Computed values

formula & symmetry & system & theory & volume [Å³ per atom] & measured \\
\hline
orthorhombic YInO3 (yttrium indium oxide) & Pnma, #62 & - & r²SCAN+rVV10 & 12.8 & YInO3 (P63cm): volume 13.86 Å³/atom (diffraction) \\
monoclinic Cd31O16RuTe16 & C2, #5 & - & r2SCAN & 23.7 & - \\
Cd8GeSi8Sb14O & C2 & no spin & HSEsol & 28.4 & - \\
tetragonal ordered Tl3Mg0.125Hg0.875Br5 & I-4m2, #119 & - & HSEsol & 31.7 & - \\
Fe3Rh4Ge & P4/mmm & - & r2SCAN & 13.3 & - \\
AgMgCdInTe4 & I-4 & - & r²SCAN+rVV10 & 33.7 & - \\
orthorhombic MgV2O5 (magnesium vanadium oxide) & Cmcm, #63 & - & r²SCAN+U+rVV10 & 12.5 & - \\
Zr9C4O2 & P-3c1 & - & r2SCAN & 15.1 & - \\